With rev-vdW-DF2, we obtain for Hf2ZrTiSe8 in P-3m1 an energy of formation of -1.29 eV per atom. With DFT-PBEsol, we obtain for ordered CsYHgSe2.5S0.5 in Amm2, #38 a volume of 29.9 Å³ per atom. With HSE06@PBE, we obtain for the (100) surface of HInO2 in Pmn21 (11.7 Å film) a calculated band gap of 3.01 eV. In experiments on HInO2 (Pmn21), the optical gap is 3.7 eV (at an unstated temperature, by diffuse reflectance, on a powder). Calculations on a (111) slab of magnesium phosphide in Pn-3m, #224 (13.9 Å thick) with DFT-r2SCAN yield a surface energy of 0.48 J/m².